First-principles data

formula & space group & system & functional & remark & result & measured \\
\hline
Si & P2$_1$/m & neutral $\mathrm{Va_{Si}}$ defect (site 3 of 9), 36-atom cell, from the pure elements & r²SCAN & doubtful: the cell, or its vacuum, may be too small for this result & formation energy 3.1 eV & - \\
Ge$_3$Si$_5$ & P$\bar{4}$m2 & neutral $\mathrm{Va_{Si}}$ defect (next to 4 Si), 32-atom cell, Ge-rich & r²SCAN & - & formation energy 3.8 eV & - \\
HgGeSb$_2$ & I$\bar{4}$2d & - & GAM & - & formation energy 0.1 eV/atom & - \\
ScRuPtSn & I$\bar{4}$m2 & - & PBEsol & - & density of states within about 0.4 eV of the Fermi level 0.294 states/eV per atom & - \\
YPtPdIn (110) surface & F$\bar{4}$3m & 4.7 Å film & r²SCAN & - & work function 3.3 eV & - \\
Ga$_5$Al$_2$As$_4$Sb$_3$ & Cm & $\mathrm{Te_{As}}$ defect (site 4 of 4), 1 in 12 & optB88-vdW & doubtful: it includes the strain energy of another functional's geometry & substitution energy 0.5 eV & - \\
Nb$_3$WMo$_2$ & - & slab model of the (001) surface, about 14 Å thick ({110} on the underlying cubic axes) & MS0 & - & work function 4.6 eV & - \\
CuFeSb & R3m & Mn substituting for Cu (8-fold site), 1 in 8 & r²SCAN & - & density of states within about 0.4 eV of the Fermi level 0.447 states/eV per atom; spin polarisation near the Fermi level -11.52 %; net spin moment of the cell 25.08 μB; largest spin moment on one atom 3.883 μB & - \\
K2NiPbN6O12 & Fm-3 & neutral K vacancy, 44-atom cell & r²SCAN & - & net spin moment of the cell 3 μB; largest spin moment on one atom 1.293 μB & - \\
In$_8$N$_3$As$_5$ & Pmm2 & $\mathrm{Si_{As}}$ defect (site 1 of 3), 1 in 10 & PBEsol & - & substitution energy 1.3 eV & - \\
CuGa3Al2O8 & Imm2 & F substituting for O (next to 2 Al and 2 Ga), 1 in 16 & r²SCAN & - & lattice constant a 5.846 Å; lattice constant b 5.866 Å; lattice constant c 8.330 Å; mean distance from the doped site to its 4 nearest neighbours 2.163 Å; change in volume per atom 3.880 % & - \\
PbSnO$_3$ & C2/c & $\mathrm{S_{O}}$ defect (site 1 of 3), 1 in 24 & GW (G0W0@r2SCAN) & - & calculated widest gap near the Fermi level 2.588 eV; calculated gap between filled and empty levels 2.588 eV & undoped PbSnO3 (Fd-3m): band gap = 2.8 eV (powder, UV-vis diffuse reflectance) \\
In$_8$P$_4$As$_3$Sb & Cm & - & r²SCAN & - & lattice constant a 28.12 Å; lattice constant b 4.287 Å; lattice constant c 7.422 Å & - \\
CdSiP$_2$ chalcopyrite & - & - & r²SCAN & - & elastic constant C44 57.89 GPa; Poisson's ratio (Hill average) 0.281; longitudinal speed of sound in a polycrystal 5.945 km/s; transverse speed of sound in a polycrystal 3.281 km/s; elastic Debye temperature 393.0 K & Debye temperature = 282 K (chalcopyrite) \\
LaCrS3 & Pnma & (001) surface, 19.4 Å film & HSE06 & - & mean distance to the nearest neighbour 2.515 Å; distance between the film's outermost nuclei 18.83 Å; shortest distance between two atoms 2.379 Å & - \\
Ge4Te3Se & Pm-3m & - & rev-vdW-DF2 & - & calculated band gap 0.0 eV & - \\